At the MACE-MPA-0 (machine-learned potential) level, YbYO4 (Cm) shows a formation energy of -2.71 eV/atom.
At the r2SCAN+rVV10 level, MnB<sub>2</sub>GeO<sub>6</sub> (R-3, #148) (FM state) shows a formation energy of -2.31 eV/atom.
According to r2SCAN meta-GGA, Pt<sub>2</sub>Si (P6<sub>3</sub>/mmc, #194) has a formation energy of -0.44 eV/atom. As measured, Pt2Si (I4/mmm) has a formation enthalpy of -190 kJ/mol (298.15 K, calorimetry).
At the r2SCAN meta-GGA level, Zr<sub>2</sub>Ti<sub>5</sub>C<sub>3</sub>N<sub>4</sub> (R3m, #160) shows a formation energy of -1.54 eV/atom.